DFT results

Compound; Symmetry; Case; Method; Volume per atom [Å^3/atom]; experiment
ZnGa2Se4; Ama2; -1% biaxial strain in the (001) plane; DFT (PBEsol); 23.3; -
ferroselite (FeSe2); -; -; DFT (PBE); 16.9; volume = 16.52 Å³/atom (198 K, diffraction)